Simulation summary

In experiments on Mn3ZnN (Pm-3m), the volume is 11.88 Å³/atom (diffraction).
Task: estimate the PBEsol result for antiperovskite Mn3ZnN.
Answer: average volume per atom 10.4 Å³ per atom